Within MS2, PtSi (platinum silicide) (space group F-43m) (remark: doubtful: it includes the strain energy of another functional's geometry) is found to have an energy difference ΔE with respect to the Pnma phase of 443.5 meV per atom.

Li2HfWO6 (space group P4/m) was studied in AM05, where its hole effective mass (harmonic mean over directions) equals 1.814 mₑ.

Within DFT (r2SCAN), Pb3CdSeTe3 (space group Pmmm) (-3.6% axial strain in the [010] direction) is found to have a calculated energy band gap of 0.00 eV.

ordered GaP0.2As0.8 (space group R3m) (+1.5% (0001) biaxial strain, out-of-plane dimension fixed) was studied in DFT (r2SCAN), where its average distance from each atom to its closest neighbor equals 2.443 Å, its smallest first-neighbour distance of gallium equals 2.374 Å and its longest Ga–neighbour distance in the first coordination sphere equals 2.471 Å.

Within DFT (r2SCAN), K6ZnS4 (space group P6_3mc) (+0.75% axial strain in the [11-20] direction) is found to have a calculated energy band gap of 2.44 eV.

AlBN2 (space group P3m1) was studied in PBE0, where its calculated energy band gap equals 6.32 eV.

Within SevenNet-0 (machine-learned potential), ordered Sc0.6Al0.4N (space group R-3m) (-1% (11-20) biaxial strain) is found to have a V/N of 10.1 A^3/atom.

Ni5AuZn6 (space group Pmmm) (+3% biaxial strain in the (100) plane) was studied in SevenNet-0 (machine-learned potential) (remark: doubtful: it relaxed to a cell whose proportions differ from the given one's by over 8%), where its strain-induced change in total energy equals 0.143 meV per atom and its mean in-plane stress (negative in compression) equals -0.217 GPa.

NaMgBO3 (space group C2/c) was studied in DFT-PBEsol (remark: doubtful), where its hole effective mass (harmonic mean over directions) equals 1.614 mₑ.

ordered GaP0.6As0.4 (space group R3m) was studied in r²SCAN+D4, where its V/N equals 21.0 A^3/atom.

layered perovskite Sr2MoO4 (cell parameters taken from Sr2SnO4) was studied in DFT-PBE, where its magnetization M equals 0.21 μ_B/atom.

Within PBE+D3(BJ), ordered SnS1.6Se0.4 (space group P-3m1) is found to have a calculated energy band gap of 0.77 eV. Measurements on SnS1.6Se0.4 (alloy, P-3m1) find a band gap of 1.9 eV (300 K, piezoreflectance).

A sheet of VZrSe4 (strained +3.6% along both in-plane axes) was studied in DFT-PBEsol, where its magnetization M equals 0.18 μ_B/atom.

A sheet of ordered Hf0.6Zr0.4S2 was studied in DFT-PBE, where its electron affinity χ equals 5.20 eV.

Within revPBE+D3(BJ), Si2CGe (space group Cm) (remark: doubtful: it includes the strain energy of another functional's geometry) is found to have a formation energy from the elements of 0.13 eV/atom.

Within rev-vdW-DF2, Ge3Bi2Te6 (space group R3m) is found to have a V/N of 30.7 A^3/atom. As measured, Ge3Bi2Te6 (R3m) has a volume of 28.37 Å³/atom (diffraction).

Ba3LuV4O12 (space group R-3m) was studied in PBE+U, where its magnetization M equals 0.05 μ_B/atom.

GaAlNSb (space group R3m) (at 4 GPa) was studied in DFT-PBEsol, where its DOS within ~0.2 eV of E_F equals 0.237 states/eV per atom.

Sr2RuNbO6 (space group P4/mmm) (+1% axial strain in the [001] direction) was studied in SevenNet-0 (machine-learned potential), where its strain-induced change in total energy equals 0.772 meV per atom and its uniaxial normal stress (compression negative) equals 1.879 GPa.

Within DFT-PBE, AlBNP (space group P3m1) (-1% (0001) biaxial strain) is found to have a hole effective mass (harmonic mean over directions) of 0.397 mₑ, a strain-induced change in total energy of 3.274 meV per atom and a mean in-plane stress (negative in compression) of -4.428 GPa.

Within DFT (LDA), HfVSe4 (space group P-3m1) is found to have a DOS within ~0.2 eV of E_F of 0.431 states/eV per atom, a degree of spin polarisation around E_F of 34.86 % and a largest atomic spin magnetic moment of 0.973 Bohr magnetons.

Within DFT-PBEsol, KTlCl2 (space group P-3m1) is found to have a wavenumber of the lowest-lying optical phonon at the Brillouin zone centre (negative if imaginary) of 40.34 1/cm, a relative permittivity ε_r (electronic contribution, averaged over directions) of 3.262, an isotropically averaged refractive index n(λ → ∞) of 1.806 and a birefringence (n_e − n_o) of -0.014.

Within DFT-PBEsol, Ba2S3 (space group I4_1md) (+1.5% axial strain in the [001] direction) is found to have a hole effective mass (harmonic mean over directions) of 1.200 mₑ, a strain-induced change in total energy of 1.059 meV per atom and a uniaxial normal stress (compression negative) of 0.835 GPa.

Within HSE06@PBE, CdS (cadmium sulfide) (space group P6_3mc) (cell parameters taken from CdSe) is found to have a calculated energy band gap of 1.76 eV. As measured, unstrained CdS (wurtzite, P63mc) has a band gap of 2.42 eV (at Γ).